Computed values

1. TiCr$_2$B$_4$ in Immm, No. 71, hydrogen interstitial: r²SCAN M$_{tot}$(host cell + one H atom) − M$_{tot}$(host cell) 0.03 μB
2. wurtzite boron monoarsenide (10-10) surface: r2SCAN+rVV10 valence band maximum below the vacuum level 4.83 eV
3. Ta2Ir8Si in P4/mmm, (112) surface: r²SCAN workfunction 5.15 eV
4. Li$_2$InGaTe$_4$ (110) surface in I-4, No. 82: r2SCAN+rVV10 surface formation energy 0.43 J/m²
5. K2AlBrCl4 in Pbcm: r2SCAN+rVV10 atomic volume 31.5 Å³ per atom
6. cubic tin(II) tungstate (312) surface: r2SCAN+U+rVV10 surface formation energy 0.45 J/m²
7. Ta$_2$W$_2$As in I4/mmm, No. 139: r²SCAN atomic volume 16.5 Å³ per atom
8. ordered In$_{0.5}$Al$_{0.5}$O in R-3m, No. 166: r2SCANh D$_{calc}$ 6.22 g/cm3, E$_{compound}$ − E$_{competing}$ phases 71 meV per atom
9. MgBeTe$_2$ in I-42d, No. 122: HSE calculated direct gap E$_g$^dir 2.89 eV
10. CaFe$_2$WSb(PO$_4$)$_6$ in P1, No. 1: r2SCAN+U rigidity modulus 50 GPa, E 119 GPa
11. ScMo$_3$ in P3m1, No. 156: r²SCAN D$_{calc}$ 7.87 g/cm3, E$_{compound}$ − E$_{competing}$ phases 98 meV per atom, cohesive energy (E$_{coh}$) 5.13 eV per atom, total DOS at the Fermi energy 0.74 per eV per atom
12. La$_6$Rh$_5$ in P-31c, No. 163, elements: metals: r²SCAN (remark: another defect is cheaper) formation energy of the most stable exchange antisite pair 5.31 eV
13. RbWO$_3$ (210) surface in Pm-3m, No. 221: r2SCAN+rVV10 workfunction 2.54 eV
14. NH$_4$Mo$_6$S$_{12}$·3NH$_3$ in Pc, No. 7: r2SCAN+rVV10 atomic volume 14.3 Å³ per atom
15. Ti$_5$MoGa$_3$ in P6$_3$/mcm, No. 193: r²SCAN ΔH$_f$ -0.43 eV per atom
16. AlTi4N3 in P63/mmc: GGA-PBEsol atomic volume 11.1 Å³ per atom [experiment: volume 11.33 Å³/atom (diffraction)]